First-principles data

Sc3InGaN5 (space group R3m) / SCAN0 / calculated largest spacing between adjacent energy levels near the Fermi level 2.737 eV / calculated energy gap between occupied and unoccupied states 2.737 eV
tetragonal ZrTiFe2Ir2Al2 (space group P-4m2, No. 115) / GW (G0W0@r2SCAN) / calculated largest spacing between adjacent energy levels near the Fermi level 0.917 eV / calculated energy gap between occupied and unoccupied states 0.917 eV
monoclinic In2Ga2P3As (space group Pm, No. 6) / HSE12 / calculated largest spacing between adjacent energy levels near the Fermi level 1.529 eV / calculated energy gap between occupied and unoccupied states 1.529 eV
WZ InP, Cu_In, 1 in 24 / r2SCAN+D3(BJ) / calculated largest spacing between adjacent energy levels near the Fermi level 1.087 eV / calculated energy gap between occupied and unoccupied states 0.000 eV; vs measured: InP (P63mc): band gap = 1.42 eV (nanostructure, 300 K, photoluminescence)